First-principles data

Measurements on TiSe2 (P-3m1) find a volume of 21.80 Å³/atom (diffraction).
Task: estimate the DFT-HSE06 result for TiSe2 in #14.
Answer: volume 21 Å³/atom

Task: estimate the DFT-PBEsol result for Si3CGe2 in #119 (under uniaxial strain of -1.2% in the [110] direction).
Answer: volume 17 Å³/atom

Task: estimate the DFT-HSE06 result for CuGe2As3 in #9.
Answer: volume 22 Å³/atom

Task: estimate the PET-OMAD-S (machine-learned potential) result for CoGe in Pnma (-1% biaxial strain in the (010) plane).
Answer: volume 13 Å³/atom

Task: estimate the PET-OMAD-S (machine-learned potential) result for TiPd7 in #139.
Answer: volume 15 Å³/atom

Task: estimate the DFT-r2SCAN result for BaYPt2 in #38.
Answer: volume 27 Å³/atom

Task: estimate the DFT-PBEsol result for GaAl2Sb3 in #20.
Answer: volume 29 Å³/atom

Task: estimate the DFT-PBEsol result for Pt3Au2Cu in #164.
Answer: volume 15 Å³/atom

Task: estimate the DFT-r2SCAN result for Sc2ZnAg in #225.
Answer: volume 19 Å³/atom

Q: What does rev-vdW-DF2 give for Hf2Ge in #140 (-3% biaxial strain parallel to (001))?
A: The volume is 19 Å³/atom.

Experiment gives unstrained AlCu (C2/m) a volume of 14.03 Å³/atom (diffraction).
Q: What does DFT-r2SCAN give for AlCu in P6/mmm (-2.4% uniaxial strain along [1-100])?
A: The volume is 15 Å³/atom.

Q: What does DFT-PBEsol give for Ba10CaLa in #139 (+2% biaxial strain parallel to (100))?
A: The volume is 55 Å³/atom.

Task: estimate the SevenNet-l3i5+D3(BJ) (machine-learned potential) result for As3SbSe2Te4 in #160.
Answer: volume 26 Å³/atom

Task: estimate the DFT-PBEsol result for NiPtPd8Bi2 in C2/m (at 3 GPa).
Answer: volume 15 Å³/atom

Task: estimate the r²SCAN-L result for Pt2AgGa2 in #164.
Answer: volume 18 Å³/atom

Q: What does SCAN+rVV10 give for LiNbF6 in #225?
A: The volume is 14 Å³/atom.